crystal & symmetry & system & functional & calculated bandgap [eV] & experiment \\
\hline
PtAgCu$_{3}$ & R3m & - & LDA (VWN) & 0.00 & - \\
InAlO$_{3}$ & R3c & +2% biaxial strain in the (0001) plane & HSE06@PBE & 3.79 & - \\
ordered Ge$_{0.125}$Si$_{0.875}$ & Amm2 & at 4.5 GPa & GLLB-SC & 0.75 & - \\
BN & Fmm2 & - & LDA & 3.25 & BN (phase not stated): band gap = 6.0 eV (indirect) \\
ordered Mg$_{0.25}$Cd$_{0.5}$Zn$_{0.25}$O & Pmmm & - & GGA-PBE & 0.00 & - \\
IrCuAl$_{6}$ & P-6m2 & at 2.5 GPa & BLYP & 0.00 & - \\
SrHfO$_{3}$ & Imma & +1% uniaxial strain along [100] & HSE06@PBE & 5.84 & unstrained SrHfO3 (cubic perovskite, Pm-3m): band gap = 6.1 eV \\
ordered In$_{0.5}$Ga$_{0.5}$N & P3m1 & - & PW91 & 0.40 & In0.5Ga0.5N (alloy, wurtzite, P63mc): band gap = 1.75 eV (film, 295 K, optical absorption) \\
MgSnO$_{2}$ & P2$_{1}$/m & +1.2% shear strain between [001] and [010] & r²SCAN & 2.00 & - \\
Ca$_{2}$BiTaO$_{6}$ & I4/m & - & HSE06@PBE & 3.62 & - \\
SnSi4C5 & P3m1 & - & GFN1-xTB (tight binding) & 1.78 & - \\
CsCl-type CoSi & Pm-3m & +2.4% biaxial strain in the (111) plane & GGA-PBE & 0.00 & - \\
AgCuAl & Imm2 & at 3 GPa & vdW-DF & 0.00 & - \\
CdZn3O4 & Cm & - & GGA-PBEsol & 0.25 & CdZn3O4 (alloy, P63mc): band gap = 2.46 eV (film, near-band-edge luminescence) \\
Ba$_{2}$LiScO$_{4}$ & P4/mmm & -1% biaxial strain in the (001) plane & HSE & 3.14 & - \\
YNbO$_{4}$ & P2/c & - & GGA-PBE & 3.40 & YNbO4 (monoclinic fergusonite, C2/c): band gap = 4.55 eV (powder, UV-vis diffuse reflectance) \\